compound	symmetry	theory	result	experimental value
CaMg2Bi2	P-3m1	HSEsol	computed E_g (direct) 1.11 eV	-
rock-salt RbBr	Fm-3m	HSE06+D3	unit-cell parameter a 6.788 Å	a = 6.87 Å (NaCl structure)
spinel CdIn2O4	Fd-3m	BEEF-vdW	unit-cell parameter a 9.357 Å	a = 9.167 Å (spinel)
orthorhombic perovskite NdScO3	-	r2SCAN+D4	unit-cell parameter a 5.786 Å; lattice constant b 8.000 Å; unit-cell parameter c 5.567 Å	a = 5.777, b = 8.007, c = 5.581 Å (diffraction, on the paper's own axes)
villiaumite (NaF)	-	PBE	computed E_g (direct) 6.07 eV	band gap 11.5 eV
Ni3B	Pnma	BLYP	unit-cell parameter a 5.219 Å; lattice constant b 6.767 Å; unit-cell parameter c 4.491 Å	a = 5.227, b = 6.613, c = 4.39 Å (powder XRD, on the paper's own axes)
Ba2GaSe4	P21/c	PBE	computed E_g (direct) 1.10 eV	band gap 1.63 eV (UV/vis/NIR diffuse reflectance)
B2 YIr	-	HSE06	atomic volume 20.2 Å^3/atom	volume 19.65 Å³/atom (diffraction)
Cs2SnI6 double perovskite	-	r2SCAN+rVV10	unit-cell parameter a 11.613 Å	a = 11.653 Å (powder, diffraction)
pyrochlore Nd2Zr2O7	-	revPBE+D3	highest Γ-point phonon frequency including LO-TO splitting 741 cm⁻¹	-
rock-salt SrSe	Fm-3m	PBE	atomic volume 31.3 Å^3/atom	volume 30.23 Å³/atom (diffraction)
HT-LiCoO2	-	HSE06	elastic modulus C33 251 GPa; elastic modulus C44 62.8 GPa; elastic modulus C66 156 GPa	-